Computed values

1. tetragonal TiNi2Ga (No. 123), under biaxial strain of +0.8% in the (001) plane: r2SCAN out-of-plane strain normal to (001) -0.829 %
2. hexagonal ordered NaCdGe0.5Sn0.5 (No. 187): HSE06 atomic volume 24.0 Å³ per atom
3. rhombohedral WVS4 (No. 160): rev-vdW-DF2 DOS near EF (about ±0.2 eV) 0.355 states/eV per atom, spin polarisation in the vicinity of the Fermi level -36.71 %, maximum local spin moment 0.650 μB
4. monoclinic ordered Sc2MnFeSi1.5Ge0.5 (No. 6), +3% biaxial strain parallel to (010), zero out-of-plane strain: MACE-MPA-0 (machine-learned potential) (remark: doubtful: it relaxed to a cell whose proportions differ from the given one's by over 8%) energy difference ΔE with respect to the unstrained lattice 14.43 meV atom⁻¹, average in-plane stress (tensile positive) 4.597 GPa
5. D03 Ni3Sn, external pressure of 16 GPa: PBEsol atomic volume 11.6 Å³ per atom; vs experimental value: Ni3Sn (Fm-3m) at ambient pressure: volume 13.37 Å³/atom (diffraction)
6. rhombohedral ordered Na0.5Li0.5GeCl3 (No. 146): HSE06 (remark: doubtful: it includes the strain energy of another functional's geometry) heat of formation -1.24 eV per atom
7. orthorhombic Au3Ag (No. 25): WC mean carrier speed at the Fermi energy 11.03 10⁵ m/s
8. Rb2FeF5 (P4/mmm): PBEsol maximum local spin moment 4.060 μB; vs experimental value: Rb2FeF5 (Pnma): ordered moment 3.5 μB (for Fe, extrapolated to 0 K)
9. trigonal Nb4Ta3Mo2 (No. 164): PET-OMat-S (machine-learned potential) atomic volume 17.7 Å³ per atom
10. Cs2ScI5 (P4/mmm): HSE12s (remark: doubtful) conduction-band effective mass 2.21 mₑ
11. Ti5Al (P-62m): revTPSS DOS near EF (about ±0.2 eV) 0.840 states/eV per atom
12. trigonal ordered Cd0.75Zn0.25S0.25Se0.75 (No. 156): r2SCAN heat of formation -0.75 eV per atom